First-principles data

crystal, symmetry, method, ε_s, lab value
TaOCl2, C2/m, r2SCAN+rVV10, 24.1, -
HgV2O6, C2/m, r2SCAN+D4, 17.5, -
Na3H(OH)2, Cm, DFT-r2SCAN, 10.6, -
CsKWO₄, "Cmcm, no. 63", DFT-r2SCAN, 6.4, -
CsPbBiS₃, "P3m1, no. 156", DFT-r2SCAN, 59.6, -
layered perovskite Na₂La₂Ti₃O₁₀, -, DFT-r2SCAN, 124.2, -
ThNI (thorium nitride iodide), "P4/nmm, no. 129", r2SCAN+rVV10, 16.7, -
SbSeI (antimony selenoiodide), "Pnma, no. 62", r2SCAN+rVV10, 49.6, -
NaBaH₃, "R3̄c, no. 167", DFT-r2SCAN, 23.4, -
Ba₅Zr₅Ge₂S₁₉, "P2₁, no. 4", r2SCAN+rVV10, 40.9, -
GaS, C2/m, r2SCAN+rVV10, 9.1, GaS (P63/mmc): static permittivity 8.63 (average over crystal directions)
CdCl (cadmium monochloride), "C2/m, no. 12", r2SCAN+rVV10, 11.3, -
NaBaIrH₆, "F4̄3m, no. 216", DFT-r2SCAN, 9.3, -
NaVMoO₆, "P1̄, no. 2", DFT-r2SCAN, 11.5, -
NaLi₂Sb, "R3m, no. 160", DFT-r2SCAN, 26.8, -
RaGa₂Te₄, "I422, no. 97", r2SCAN+rVV10, 11.1, -
Li₃InTe₂I₂, "R3̄m, no. 166", r2SCAN+rVV10, 23.3, -
RbN3, C2/m, r2SCAN+rVV10, 5.4, -
Ac2O2(C4O4), C2/m, r2SCAN+rVV10, 10.5, -
LiCaSb, Pnma, r2SCAN+rVV10, 16.4, -
K₃NaP₂O₆F₂, "P3̄m1, no. 164", r2SCAN+rVV10, 5.5, -
TlSbP2Se6, P21, r2SCAN+rVV10, 19.5, -
NbON, I41md, r2SCAN+rVV10, 58.5, -
CsCuO2, Cmcm, DFT-HSE06, 7.2, -
YNbO₄ (yttrium niobate), "I4₁/amd, no. 141", DFT-r2SCAN, 12.6, -
KVO3, Pbcm, DFT-r2SCAN, 12.2, "static permittivity 9.5 (single crystal, along Z)"
MgSO₄ (magnesium sulphate), "Cmcm, no. 63", DFT-r2SCAN, 6.4, "MgSO4 (phase not stated): static permittivity 8.2 (293 K, at 500 kHz)"
β-vanadium oxyphosphate, -, DFT-r2SCAN, 12.9, -
Na₂CuAlP₂, "Ibam, no. 72", DFT-r2SCAN, 12.8, -
Ta(TeO₃)₂Cl, "P1̄, no. 2", r2SCAN+rVV10, 51.9, -
LiSi₅BO₁₂, "P2₁, no. 4", r2SCAN+rVV10, 4.1, -
BeGeF₄, "P2₁, no. 4", DFT-r2SCAN, 13.3, -